When a calcium atom occupying a lanthanum lattice site in LaMg$_{10}$Pd$_2$ [Fmmm, No. 69] (1-in-4 replacement) is calculated with r2SCAN, the near-Fermi-level density of states (DOS, window half-width ≈ 0.4 eV) is 0.486 states/eV per atom.
When the (10$\bar{1}$0) facet of Au$_2$Mg$_4$Ni [R$\bar{3}$m, No. 166] (5.2 Å thin film) is calculated with vdW-DF-cx, the E$_{vac}$ − E$_F$ is 3.35 eV.
When the (010) facet of Mg$_2$O$_3$Sr [Immm, No. 71] (4.1 Å thin film) is calculated with r²SCAN+D3(BJ)-ATM, the calculated E$_g$ (direct) is 3.675 eV.
When the (110) surface of Sc4CoSb [C2/c] (12.8 Å film) is calculated with r2SCAN, the average nearest-neighbor distance is 2.643 angstrom, the slab thickness d between the centres of the outermost atoms is 11.46 angstrom and the shortest interatomic distance is 2.441 angstrom.
When HfSe$_6$VZr [R3, No. 146] is calculated with r²SCAN+D3(BJ), the density is 6.253 g cm⁻³, the average nearest-neighbor distance is 2.576 angstrom, the cell parameter a is 6.332 angstrom, the length of lattice vector c is 18.23 angstrom, the average nearest-neighbor distance around Zr (CN = 6) is 2.669 angstrom and the average nearest-neighbor distance around Hf (CN = 6) is 2.643 angstrom.
We ran r2SCAN on the neutral silicon vacancy in CoIrLaSi$_2$ [I$\bar{4}$m2, No. 119] (relative to the pure elements, supercell of 25 atoms) and found that its ΔE$_f$ is 3.39 eV.
When the (110) surface of Ru2IrSi3 [P4/mmm] (10.4 Å film) is calculated with HSEsol (remark: doubtful: it includes the strain energy of another functional's geometry), the surface energy σ is 1.12 J/m2.
We ran BEEF-vdW on the (111) facet of Pd$_3$V [Pm$\bar{3}$m, No. 221] (4.4 Å thin film) and found that its magnetic moment per atom is 0.48 μ_B/atom.
When Mg substituting for Cu (site 1 of 2) in Cu2InAlO4 [Pmma] (1 in 8) is calculated with PET-MAD-S 1.6 (machine-learned potential), the substitutional energy is -1.50 eV.
We ran HSE06 on a calcium atom occupying a barium lattice site in Ba$_4$O$_3$ [P$\bar{4}$3m, No. 215] (1-in-16 replacement) and found that its calculated maximum gap around the Fermi energy is 1.677 eV and its calculated gap between the highest occupied and lowest unoccupied levels is 0.406 eV.
We ran r²SCAN+D3(BJ) on ClCuSe$_2$ [P2$_1$/c, No. 14] and found that its average volume per atom is 23.3 Å³/atom.
When substitutional Se on the S site (Se_S) (site 2 of 6) in KP₂BiS₆ [P2₁, monoclinic] (on 1 of 24 sublattice sites) is calculated with r2SCAN, the calculated maximum gap around the Fermi energy is 2.508 eV and the calculated gap between the highest occupied and lowest unoccupied levels is 2.508 eV. Measurements on KP2BiS6 (P21) find an optical gap of 2.3 eV (give or take 0.1, at room temperature, by diffuse reflectance, on a powder).
We ran PET-MAD-S 1.6 (machine-learned potential) on the neutral antimony vacancy in F$_6$PdSb [Fm$\bar{3}$m, No. 225] (relative to the pure elements, supercell of 32 atoms) and found that its ΔE$_f$ is 8.18 eV.
When CuFePt [Imm2, No. 44] is calculated with r2SCAN, the cell parameter a is 2.711 angstrom, the lattice constant b is 3.673 angstrom and the length of lattice vector c is 7.923 angstrom.
We ran HSE06 on the (010) facet of CuNbTe$_2$ [P2$_1$/m, No. 11] (7.5 Å thin film) and found that its electron affinity (EA) is 4.09 eV.
We ran MS0 on the (100) facet of B$_2$CNi$_2$Yb [I4/mmm, No. 139] (5.2 Å thin film) and found that its near-Fermi-level density of states (DOS, window half-width ≈ 0.2 eV) is 0.338 states/eV per atom.
We ran MS-PBEl on the (11$\bar{2}$0) facet of HgP$_2$ [Cm, No. 8] (10.0 Å thin film) and found that its E$_{vac}$ − E$_F$ is 4.53 eV.
We ran HISS+SOC on a (010)-oriented film of Se$_5$Tl$_2$ (with a thickness of about 12 Å) and found that its ionisation energy is 5.12 eV.
We ran HSE06 on the neutral rhodium vacancy in Co$_2$NbRh [P4/mmm, No. 123] (relative to the pure elements, supercell of 32 atoms) (remark: doubtful: it includes the strain energy of another functional's geometry) and found that its ΔE$_f$ is 3.17 eV.
When CSi$_5$Sn$_2$ [Pm, No. 6] is calculated with PBEsol, the average volume per atom is 20.3 Å³/atom.
We ran LDA on a neutral C vacancy in Zr4C2SiSn [P-6m2] (32-atom cell, from the pure elements) (remark: doubtful: it includes the strain energy of another functional's geometry) and found that its ΔE$_f$ is 3.31 eV.
We ran r²SCAN+D3(BJ) on ClHOTh [R$\bar{3}$m, No. 166] and found that its m$_h$* (harmonic average over directions) is 0.938 m_0.
We ran PET-MAD-S 1.6 (machine-learned potential) on In6Ga2Te6SeS [P1] and found that its bulk modulus is 38 GPa.
When the (100) surface of SrTaIr2Al [I-4m2] (4.2 Å film) is calculated with r2SCAN, the E$_{vac}$ − E$_F$ is 3.56 eV.